Calculated properties

scheelite-type CaMoO4 by r²SCAN -> compression modulus 84 GPa [expt.: bulk modulus 83 GPa]
rock-salt NaCl (Fm-3m), on the r2SCAN structure by an optimally tuned hybrid -> computed E_g 9.1 eV [expt.: band gap 8.9 eV]
RhGa3 (P42/mnm) by r²SCAN -> cohesion energy 3.91 eV/atom
In4Te3 (Pnnm) by revTPSS -> computed E_g 0.1 eV [expt.: band gap 0.48 eV]